SnSi4Ge4C (Cm, no. 8), +2.25% equibiaxial strain in (100)
functional: PBEsol
calculated band gap: 0.00 eV

SrSnO3 (P4/mbm, no. 127)
functional: r2SCAN
volume: 13.3 Å³ per atom
experiment: SrSnO3 (Pnma): volume 13.07 Å³/atom (diffraction)

Ag5Al4 (Immm, no. 71), +1.2% equibiaxial strain in (010)
functional: LDA
calculated band gap: 0.00 eV

NbWTe4 (Cm)
functional: rev-vdW-DF2
volume: 25.8 Å³ per atom

LaHBrI (P-3m1, no. 164)
functional: r²SCAN+D3(BJ)
formation energy: -1.85 eV per atom

tetragonal CsAuBr3 perovskite (I4/mmm), -2.4% biaxial strain in the (001) plane
functional: r2SCAN
hole mass (harmonic mean over directions): 0.143 m_e
energy relative to the unstrained cell: 6.322 meV/atom
mean in-plane stress, positive in tension: -1.249 GPa

HgZn3S3Te (P3m1, no. 156)
functional: TASK
hole mass (harmonic mean over directions): 0.338 m_e

PdTa2O6 (P42/mnm, no. 136)
functional: LAK
density of states within about 0.4 eV of the Fermi level: 0.485 states/eV per atom

CuCdGe2As4 (I-4, no. 82), +2.4% equibiaxial strain in (001)
functional: HSE06
remark: doubtful: the average over energy may be far from the value at the Fermi level itself, and can even change the other way
density of states within about 0.2 eV of the Fermi level: 0.419 states/eV per atom

Co2AuSn (P4/mmm, no. 123), +2% equibiaxial strain in (100)
functional: PBEsol+SOC
density of states within about 0.2 eV of the Fermi level: 0.873 states/eV per atom
largest spin moment on one atom: 0.674 μB
largest orbital moment on one atom, in size: 0.033 μB

Pt7Ge (Fm-3m, no. 225), +1% axial strain in the [110] direction
functional: r2SCAN
density of states within about 0.2 eV of the Fermi level: 1.052 states/eV per atom
energy relative to the unstrained cell: 0.458 meV/atom
uniaxial stress, positive in tension: 1.041 GPa

KCrF2Cl2 (P4/mmm, no. 123)
functional: r2SCAN
remark: not the ground state
net magnetic moment: 0.50 μB per atom

MgBeSnPbP4 (I-4, no. 82)
functional: PET-OMAD-S+D3(BJ) (machine-learned potential)
volume: 21.9 Å³ per atom

Mg2Fe3Ga (R-3m)
functional: AM05
density of states within about 0.2 eV of the Fermi level: 0.912 states/eV per atom
spin polarisation near the Fermi level: -47.17 %
largest spin moment on one atom: 2.246 μB

NbSn2S3Se3 (R3)
functional: r2SCAN
remark: doubtful: the average over energy may be far from the value at the Fermi level itself, and can even change the other way
density of states within about 0.2 eV of the Fermi level: 0.226 states/eV per atom

Sc2Ni6B (Fm-3m, no. 225), +1.6% axial strain in the [110] direction
functional: LDA
density of states within about 0.2 eV of the Fermi level: 0.640 states/eV per atom

AuPS2 (Pm, no. 6)
functional: r²SCAN+D3(BJ)
formation energy: -0.21 eV per atom

Sn3CdS4 (Pm-3m, no. 221)
functional: PET-OMat-S (machine-learned potential)
longitudinal speed of sound in a polycrystal: 4.260 km/s
transverse speed of sound in a polycrystal: 2.287 km/s
elastic Debye temperature: 263.4 K

Ni7GaAs2 (I4/mmm), -1% biaxial strain in the (001) plane
functional: r2SCAN
volume: 12.2 Å³ per atom

CaTiPb2O6 (P4mm, no. 99)
functional: r2SCAN
lattice constant a: 3.905 Å
lattice constant c: 9.251 Å
density: 7.044 g/cm³
mean distance to the nearest neighbour: 2.071 Å
shortest distance from Ti to its first shell of neighbours: 1.733 Å
longest distance from Ti to its first shell of neighbours: 1.733 Å

ordered Sr0.25Ca0.75Ni (P3m1, no. 156)
functional: PET-OMat-S (machine-learned potential)
volume: 25.6 Å³ per atom

Hf4Si2GeZn (P-6m2, no. 187)
functional: PET-MAD-S 1.6 (machine-learned potential)
remark: without LO-TO splitting
highest zone-center phonon frequency: 389 cm⁻¹

La3Pd4Cu4 (Immm)
functional: SevenNet-0 (machine-learned potential)
remark: without LO-TO splitting
highest zone-center phonon frequency: 189 cm⁻¹

Cr2B3 (Cmcm), +3.6% shear strain between [100] and [001]
functional: SCAN
density of states within about 0.2 eV of the Fermi level: 0.558 states/eV per atom